## ordered Cd0.2Hg0.8S0.2Se0.8 (space group #44), (010) surface plane, film 6.5 angstroms in thickness
HSE12s results
IP: 5.8 eV

## Ca3Mg4Y2 (space group P-3m1), (10-11) surface, 12.9 Å film
PET-OMAD-S (machine-learned potential) results
surface formation energy: 0.7 J/m^2

## intermetallic Mg3Y3IrZn2 (space group #157), neutral interstitial C atom, 27-atom simulation cell
GGA-PBEsol results
average DOS within approximately ±0.4 eV of the Fermi level: 0.812 states/eV per atom

## La2Pt3SnSi4 (space group C222), Pb substituting for Si (site 2 of 3), 1 in 12
MACE-MPA-0 (machine-learned potential) results
substitutional energy: 2.0 eV

## Sr2Pd4CuGe3 (space group C222), Au substituting for Pd (site 2 of 3), 1 in 12
HSE results
substitutional energy: 0.8 eV

## CaTiF6 (calcium hexafluorotitanate) (space group #225)
DFT-LDA results
V/N: 17 Å^3/atom
measured: CaTiF6 (R-3m): volume 16.99 Å³/atom (diffraction)

## titanium niobium silicide (Ti5Nb5Si6) (space group #8), neutral Nb vacancy defect (next to 6 Nb, 5 Si and 4 Ti), pure-element reservoirs, 48-atom supercell
DFT-LDA results
remark: doubtful: it includes the strain energy of another functional's geometry
E_form: 3.3 eV

## calcium platinum gallium silicide (CaPt2GaSi) (space group #67), Fe-on-Pt substitution (5-fold site), 1/12 substitution
r²SCAN results
cell length a: 5.865 angstrom
b: 5.936 angstrom
c: 10.28 angstrom
avg. dopant–NN distance (5 neighbors): 2.460 angstrom
ΔV_atom/V_atom: -0.383 %

## calcium-intercalated graphite (CaC6), Zr-on-Ca substitution, 1/8 substitution
r²SCAN results
cell length a: 4.327 angstrom
c: 13.23 angstrom
avg. dopant–NN distance (12 neighbors): 2.552 angstrom
ΔV_atom/V_atom: -1.298 %

## KLiSO4 (space group P31c), Zn substituting for Li, 1 in 6
DD-r2SCANH results
calculated energy separation between the highest filled and lowest empty states: 4.676 eV
total spin moment per cell: 1 μ_B
highest spin magnetic moment among all atomic sites: 0.323 μ_B

## Zr4Sb2AsP (space group P-3m1), (11-20) surface, 7.7 Å film
GGA-PBEsol results
calculated electronic band gap: 0.0 eV

## PdBiSe (space group P213), neutral H interstitial, 24-atom cell
r²SCAN results
average DOS within approximately ±0.4 eV of the Fermi level: 0.371 states/eV per atom